DFT-r2SCAN run on Cu2RuTa (I4/mmm, #139) finished: shortest Cu–Cu bond length = 2.57 Å, Ta–Ru nearest-neighbor distance = 2.57 Å
DFT-r2SCAN run on MnNb4Ta3 (P4/mmm, #123) finished: number of electrons in occupied 5d states per Ta atom = 4.0, band center ε_5d − EF of occupied Ta states = -1.70 eV, number of electrons in occupied 4d states per Nb atom = 4.3, band center ε_4d − EF of occupied Nb states = -1.84 eV, number of electrons in occupied 3d states per Mn atom = 5.7, band center ε_3d − EF of occupied Mn states = -2.21 eV
r2SCAN+rVV10 run on CdCuRbS2 (Cmme, #67) finished: electron effective mass m* = 0.42 m_0
DFT-r2SCAN run on AlLaNY2 (P4/mmm, #123) finished: theoretical band-gap energy = 0.00 eV
r2SCAN+SOC run on Br5ClNa6 (C2/m, #12) finished: VB spin splitting = 0.00 meV, valence-band spin-splitting coefficient α = 0.00 eV Å, spin splitting of the conduction band = 0.00 meV, coefficient α of the linear-in-k spin splitting in the conduction band = 0.00 eV Å
r2SCAN shifted to the HSE06 gap+SOC run on BiO3Sb (C2/c, #15) finished: refractive index in the long-wavelength limit = 2.37, clamped-ion dielectric permittivity ε(∞) = 5.63, 589 nm refractive index = 2.54, Δn(λ → ∞) = 0.092, birefringence Δn at 589 nm = 0.094, direct absorption edge (α = 1 μm⁻¹) = 2.75 eV
r2SCAN+rVV10 run on Br6Cs2KTl3 (C2/m, #12) finished: energy above the convex hull = 36 meV/atom, cohesive energy per atom = 2.99 eV/atom, mass per unit volume = 5.12 g/cm³, SOC-corrected formation energy = -1.415 eV/atom
DFT-r2SCAN run on Y5Ni2Ga (I4/mcm) finished: incompressibility = 62 GPa
DFT-r2SCAN run on ScFe2P2 (I4/mmm), 57Fe Mössbauer spectrum finished: Fe isomer shift relative to α-Fe = 0.16 mm/s, iron quadrupole splitting Δ = -0.12 mm/s, electric field gradient Vzz at Fe = -0.70 ×10²¹ V/m², EFG asymmetry (Fe) = 0.00
r2SCAN+U+rVV10 run on CrO(OH) (R3m) finished: G-modulus = 51.3 GPa, Young's modulus (Y) = 136 GPa, Poisson's ratio = 0.33, mass per unit volume = 4.10 g/cm³, K = 129 GPa, universal anisotropy index A^U = 5.0; vs measured: CrO(OH) (Pmn21): bulk modulus = 191 GPa (300 K, synchrotron X-ray diffraction to 6.2 GPa); CrO(OH) (bracewellite, Pnma): density = 4.47 g/cm³ (single crystal)
DFT-r2SCAN run on SrLaAg4 (Immm) finished: shortest Ag–Ag bond length = 2.75 Å, La–Ag nearest-neighbor distance = 3.32 Å, Sr–Ag nearest-neighbor distance = 3.32 Å
DFT-r2SCAN run on BaBr2CEuN2 (Cm, #8) finished: heat of formation = -1.60 eV/atom
DFT-r2SCAN run on CuLa2P3Rh4 (P-4m2, #115) finished: Rh–P nearest-neighbor distance = 2.33 Å, Rh–Cu nearest-neighbor distance = 2.43 Å, La–Rh nearest-neighbor distance = 3.13 Å
r2SCAN+rVV10 run on HgAl2Te3S (P1) finished: ⟨q_Bader⟩(Hg) = 0.25 e, ⟨q_Bader⟩(Al) = 2.09 e, ⟨q_Bader⟩(Te) = -1.01 e, ⟨q_Bader⟩(S) = -1.41 e
DFT-r2SCAN run on B2HfNb2Ru5 (Cmmm, #65) finished: volume per atom = 13.5 Å3/atom
DFT-r2SCAN run on IrTiZn2 (P21/m, #11) finished: ⟨V_Bader⟩(Ti) = 9.5 Å³, ⟨V_Bader⟩(Ir) = 21.7 Å³, ⟨V_Bader⟩(Zn) = 13.1 Å³
r2SCAN+rVV10 run on C3H7NO2 (Pna21, #33) finished: energy separation between the two highest valence bands = 0.00 eV
r2SCAN+U+rVV10 run on CdCl9Cr2K3 (P-3m1, #164) finished: net spin moment = 0.53 μB/atom
DFT-r2SCAN run on GaIrNiTa (I-4m2, #119) finished: Re(ε) at 633 nm = 16, imaginary part of the dielectric function at 633 nm = 33
r2SCAN shifted to the HSE06 gap run on N3Sr2W (P-1, #2) finished: theoretical excess of the optical onset over the energy gap = 0.15 eV, direct absorption edge (α = 10 μm⁻¹) = 2.55 eV, direct contribution to the absorption coefficient at 589 nm = 2.6 per μm, photovoltaic efficiency limit of a 0.5 μm film from direct optical transitions = 23.4 %
DFT-r2SCAN run on Ga3Pd2PtSc3 (P-62m, #189) finished: Re(ε) at 633 nm = 3.9, imaginary part of the dielectric function at 633 nm = 26
r2SCAN+U+rVV10 run on AlCl6Co (C2, #5) finished: valence-band density-of-states effective mass = 3.8 m_0, effective density of states at the valence band edge at 300 K = 1.8e+20 cm⁻³, energy separation between the two highest valence bands = 0.13 eV
DFT-r2SCAN run on Al2HfO9Sr3 (P-3m1, #164) finished: net spin moment = 0.13 μB/atom
DFT-r2SCAN run on AlCaIr (Pbcm, #57) finished: Al NQCC (absolute value) = 10.5 MHz, highest nuclear quadrupole resonance frequency of aluminum = 2.90 MHz